Er3Al5O12 garnet: calculated and measured properties

### Volume
| source | value | notes |
|---|---|---|
| optB88-vdW | 10.82 Å³/atom | calculated |
| BEEF-vdW | 11.01 Å³/atom | calculated |
| LAK | 10.81 Å³/atom | calculated |
| DFT-PBE | 10.93 Å³/atom | calculated |
| revPBE | 11.14 Å³/atom | calculated |
| MS2 | 10.56 Å³/atom | calculated |
| BLYP | 11.18 Å³/atom | calculated |
| SCAN | 10.54 Å³/atom | calculated |
| vdW-DF-cx | 10.68 Å³/atom | calculated |
| DFT (r2SCAN) | 10.62 Å³/atom | calculated |
| hybrid DFT (HSE06) | 10.62 Å³/atom | calculated |
| PBE0 | 10.61 Å³/atom | calculated |
| r²SCAN+D3 | 10.53 Å³/atom | calculated |
| rev-vdW-DF2 | 10.76 Å³/atom | calculated |
| expt. | 10.78 Å³/atom | 293 K, diffraction |
| expt. | 10.72 Å³/atom | 102 K, diffraction |
| expt. | 10.75 Å³/atom | 295 K, diffraction |